Computed values

CHGNet 0.3.0 (machine-learned potential) gives MgO [Fm-3m] (-0.75% uniaxial strain along [110]) a mean atomic volume of 9.6 Å³ per atom. Measurements on unstrained MgO (Fm-3m) find a volume of 9.28 Å³/atom (77 K, diffraction).
GGA-PBEsol gives orthorhombic ordered PdGe0.5Si0.5 [Pmn21] (-0.75% uniaxial strain along [001]) a mean atomic volume of 15.2 Å³ per atom.